DFT results

At the DFT-r2SCAN level, Na2Zn(CO3)2 (R-3, No. 148) shows a K0 of 81 GPa. At the DFT-r2SCAN level, TbAuIn (P6_3mc, No. 186) shows a K0 of 81 GPa. According to DFT-r2SCAN, ZnNi2O4 spinel has a V/N of 10 Å^3/atom. According to r2SCAN+U, Ca3Fe2O5Br2 (I4/mmm, No. 139) has a net magnetic moment μ of 0.0 μ_B/atom. At the DFT-r2SCAN level, TiNbHg8 (Pm-3m, No. 221) shows a V/N of 28 Å^3/atom. According to r2SCAN+rVV10, Pb5V3O12Cl (P63/m) has a formation energy of -2.1 eV/atom. According to r2SCAN+U, Fe5(OH)3F7 (Cm, No. 8) has a formation energy of -2.0 eV/atom. At the r2SCAN+rVV10 level, Cs2MoI3Br3 (Amm2, No. 38) shows a V/N of 39 Å^3/atom. At the DFT-r2SCAN level, BaSc2OF6 (P4/mbm, No. 127) shows a V/N of 14 Å^3/atom. According to DFT-r2SCAN, NiZn2 (Pnma, No. 62) has a formation energy of -0.2 eV/atom. At the r2SCAN+U+rVV10 level, LiFe(AsO4)(OH) (P-1, No. 2) shows a theoretical band gap of 2.9 eV. According to DFT-r2SCAN, VMn6Ir6 (Cmmm) (remark: the magnetic order is undecided) has a largest atomic magnetic moment of 3.72 μ_B, a spontaneous magnetization of 0.00 T, an abs(P(EF)) of 0.0 % and an energetic preference for ferromagnetism over the lowest-lying alternative ordering of -432 meV per magnetic atom. According to DFT-PBE, Li5AlSi (R3m, No. 160) has a net magnetic moment μ of 0.0 μ_B/atom. According to r2SCAN+U+rVV10, LuF3 (R-3c, No. 167) has a formation energy of -4.3 eV/atom. Experimentally, LuF3 (Pnma) has a formation enthalpy of -1701 kJ/mol, or -4.407 eV/atom (298 K). At the DD-r2SCANH level, Li6TiO5 (I4mm, No. 107) shows an excess of the smallest direct bandgap over the fundamental bandgap at the DD-r2SCANH level of 0.43 eV. According to DFT-r2SCAN, Pb3WO6 (Pc, No. 7) has a calculated density of 9.19 g/cm^3, a signed distance to the hull of all other phases (positive above) of 27 meV/atom and an atomisation energy per atom of 5.07 eV/atom. At the r2SCAN+rVV10 level, GdTe2O5Cl (P4/nmm, No. 129) shows a calculated density of 6.90 g/cm^3, a signed distance to the hull of all other phases (positive above) of -10 meV/atom and an atomisation energy per atom of 4.70 eV/atom. At the DFT-r2SCAN level, BaHg2F6 (I4/mmm, No. 139) shows a formation energy of -2.4 eV/atom. According to r2SCAN+rVV10, wurtzite MgSe (P63mc) has a V/N of 26 Å^3/atom. According to DFT-PBE, Heusler MgPd2Sb has a V/N of 18 Å^3/atom. At the r2SCAN+rVV10 level, NaYS2 (R-3m) shows a V/N of 22 Å^3/atom. Experiment gives it a volume of 22.49 Å³/atom (302 K, diffraction). According to DFT-r2SCAN, Li10Ge5IrO18 (C2, No. 5) has a V/N of 9 Å^3/atom. According to DFT-r2SCAN, Heusler Ru2NbGa has a theoretical band gap of 0.0 eV. According to DFT-r2SCAN, IrHS2 (Pnnm, No. 58) has a V/N of 13 Å^3/atom. At the r2SCAN+rVV10 level, KIrTaO6 (Imm2) shows a degree of spin polarisation of a current flowing in the best direction of 0.0 %, a maximal altermagnetic spin-splitting energy of 0.00 eV, an average altermagnetic (AM) splitting of opposite-spin bands of 0.000 eV and an E(lowest non-altermagnetic order) − E(lowest altermagnetic order) of -23.2 meV per magnetic atom. According to DFT-PBE, Cr2ReO6 (P42/mnm) has a largest atomic magnetic moment of 2.21 μ_B, a spontaneous magnetization of 0.13 T and an energetic preference for ferromagnetism over the lowest-lying alternative ordering of -42 meV per magnetic atom. In experiments on Cr2ReO6 (P42/mnm), the ordered moment is 1.63 μB (for Cr, 2 K, neutron powder diffraction). According to PBEsol+U+V, TiCl2F (Immm, No. 71) (element: Ti) has an average Hubbard interaction ⟨U⟩ by the linear-response (LR) method of 4.77 eV, a mean extended Hubbard parameter V for metal–ligand pairs (linear response) of 0.64 eV and a d-projected weight at the valence-band maximum (VBM) within PBEsol+U+V of 57 %. At the DFT-HSE06 level, NiSi3P4 (P-43m, No. 215) shows a theoretical Eg (direct) of 1.25 eV. At the DFT-r2SCAN level, FeSb2O6 (P4_2/mnm, No. 136) (remark: the magnetic order is undecided) shows a largest atomic magnetic moment of 3.54 μ_B, a spontaneous magnetization of 0.47 T, an abs(P(EF)) of 85 % and an energetic preference for ferromagnetism over the lowest-lying alternative ordering of 3 meV per magnetic atom. At the DFT-r2SCAN level, NbPdP8 (P-1) shows a K0 of 61 GPa. At the DFT-r2SCAN level, Ti4MnGa3 (I4/mcm, No. 140) shows a V/N of 16 Å^3/atom. According to r2SCAN, with a whole hole, Si3I3Cl5 (P1, No. 1) (element: Si, hole: whole) has a first inflection point of the Si K-edge with a full core hole of 1841.1 eV, a Si K-edge first-peak energy with a full core hole of 1841.6 eV, an absorption cross-section at the first Si K-edge peak with a full core hole of 0.535 Mb and a position of the most intense feature in the silicon K-edge spectrum calculated with a full 1s hole of 1841.6 eV.